First-principles data

TiPdSr2O6 [#87] by r²SCAN -> gap slope with pressure 17.2 meV/GPa, theoretical gap slope with log volume -3.09 eV, theoretical least direct gap slope with log volume -3.17 eV, hydrostatic bulk modulus 180 GPa
MnZrF6·5H2O [C2] by r²SCAN+U+rVV10 -> gap slope with pressure -120 meV/GPa, theoretical gap slope with log volume 4.78 eV, theoretical least direct gap slope with log volume 4.75 eV, log moment slope with log volume 0.01, hydrostatic bulk modulus 40.0 GPa
Mn2CaSb2 [#164] by r²SCAN+rVV10 -> gap slope with pressure -45.0 meV/GPa, theoretical gap slope with log volume 2.17 eV, theoretical least direct gap slope with log volume 1.98 eV, log moment slope with log volume 0.23, hydrostatic bulk modulus 48.3 GPa [experiment: bulk modulus = 42 GPa (single crystal, single-crystal XRD in a diamond anvil cell below 5.4 GPa)]
CrCuSbO6 [#102] by r²SCAN+U -> gap slope with pressure 9.4 meV/GPa, theoretical gap slope with log volume -2.01 eV, theoretical least direct gap slope with log volume -2.72 eV, log moment slope with log volume 0.67, hydrostatic bulk modulus 215 GPa
ThCrBaN4 [#11] by r²SCAN -> gap slope with pressure 10.9 meV/GPa, theoretical gap slope with log volume -0.78 eV, theoretical least direct gap slope with log volume -1.44 eV, hydrostatic bulk modulus 71.6 GPa
In3O4F [#9] by r²SCAN -> gap slope with pressure 38.9 meV/GPa, theoretical gap slope with log volume -5.41 eV, theoretical least direct gap slope with log volume -5.41 eV, hydrostatic bulk modulus 139 GPa
barium yttrium tantalate [#12] by r²SCAN -> gap slope with pressure 19.9 meV/GPa, theoretical gap slope with log volume -2.92 eV, theoretical least direct gap slope with log volume -3.34 eV, hydrostatic bulk modulus 147 GPa [experiment: Ba2YTaO6 (Fm-3m): bulk modulus = 157 GPa (powder, synchrotron X-ray diffraction in a diamond anvil cell)]
V3Nb2Ag15S20 [#111] by r²SCAN+rVV10 -> gap slope with pressure 37.1 meV/GPa, theoretical gap slope with log volume -0.99 eV, hydrostatic bulk modulus 26.8 GPa
PtBaS2 [#63] by r²SCAN+rVV10 -> gap slope with pressure -135 meV/GPa, theoretical gap slope with log volume 6.25 eV, theoretical least direct gap slope with log volume 6.25 eV, hydrostatic bulk modulus 46.4 GPa
BaNH11B2 [#62] by r²SCAN -> gap slope with pressure -72.8 meV/GPa, theoretical gap slope with log volume 1.19 eV, theoretical least direct gap slope with log volume 1.11 eV, hydrostatic bulk modulus 16.4 GPa
Ba4IrO6 [R-3c] by r²SCAN -> gap slope with pressure -11.8 meV/GPa, theoretical gap slope with log volume 1.03 eV, theoretical least direct gap slope with log volume 1.04 eV, log moment slope with log volume 0.16, hydrostatic bulk modulus 87.3 GPa
barium magnesium orthosilicate [#173] by r²SCAN -> gap slope with pressure 62.6 meV/GPa, theoretical gap slope with log volume -4.88 eV, theoretical least direct gap slope with log volume -4.94 eV, hydrostatic bulk modulus 78.0 GPa
CrTa2F12 [P-1] by r²SCAN+U+rVV10 -> gap slope with pressure -119 meV/GPa, theoretical gap slope with log volume 2.55 eV, theoretical least direct gap slope with log volume 2.58 eV, log moment slope with log volume 0.01, hydrostatic bulk modulus 21.5 GPa
Be3Mn4Si3O12S [P-43n] by r²SCAN+U -> gap slope with pressure 11.7 meV/GPa, theoretical gap slope with log volume -1.41 eV, theoretical least direct gap slope with log volume -1.61 eV, log moment slope with log volume 0.07, hydrostatic bulk modulus 121 GPa [experiment: bulk modulus = 111 GPa (helvite, single crystal, single-crystal compression)]
KSbO2 [#15] by r²SCAN -> gap slope with pressure -88.6 meV/GPa, theoretical gap slope with log volume 2.06 eV, theoretical least direct gap slope with log volume 2.19 eV, hydrostatic bulk modulus 23.3 GPa
half-Heusler NiZrGe by r²SCAN -> gap slope with pressure 7.6 meV/GPa, theoretical gap slope with log volume -1.13 eV, theoretical least direct gap slope with log volume 0.37 eV, hydrostatic bulk modulus 150 GPa
PdBaO3 [#186] by r²SCAN -> gap slope with pressure -18.5 meV/GPa, theoretical gap slope with log volume 1.28 eV, theoretical least direct gap slope with log volume -0.52 eV, hydrostatic bulk modulus 68.9 GPa
C25H31O2Rh [#1] by r²SCAN+rVV10 -> gap slope with pressure -36.0 meV/GPa, theoretical gap slope with log volume 0.45 eV, theoretical least direct gap slope with log volume 0.45 eV, hydrostatic bulk modulus 12.4 GPa
BiGaCo2Nb2 [#122] by r²SCAN -> gap slope with pressure 4.6 meV/GPa, theoretical gap slope with log volume -0.76 eV, theoretical least direct gap slope with log volume -0.76 eV, hydrostatic bulk modulus 163 GPa
Al(OH)3 [P212121] by r²SCAN -> gap slope with pressure 75.6 meV/GPa, theoretical gap slope with log volume -7.52 eV, theoretical least direct gap slope with log volume -7.78 eV, hydrostatic bulk modulus 99.5 GPa [experiment: Al(OH)3 (phase not stated): bulk modulus = 49 GPa]
copper(II) hydroxyfluoride [#14] by r²SCAN+rVV10 -> gap slope with pressure 5.0 meV/GPa, theoretical gap slope with log volume -0.42 eV, theoretical least direct gap slope with log volume -0.15 eV, log moment slope with log volume 0.15, hydrostatic bulk modulus 82.5 GPa
V2O3F3 [#1] by r²SCAN+U -> gap slope with pressure -51.0 meV/GPa, theoretical gap slope with log volume 1.17 eV, theoretical least direct gap slope with log volume 1.20 eV, log moment slope with log volume 0.22, hydrostatic bulk modulus 23.0 GPa
In6Ca2BaO12 [#174] by r²SCAN -> gap slope with pressure 37.8 meV/GPa, theoretical gap slope with log volume -5.65 eV, theoretical least direct gap slope with log volume -5.47 eV, hydrostatic bulk modulus 149 GPa
Ca4SbNTe [#63] by r²SCAN+rVV10 -> gap slope with pressure -46.4 meV/GPa, theoretical gap slope with log volume 2.42 eV, theoretical least direct gap slope with log volume 1.91 eV, hydrostatic bulk modulus 52.1 GPa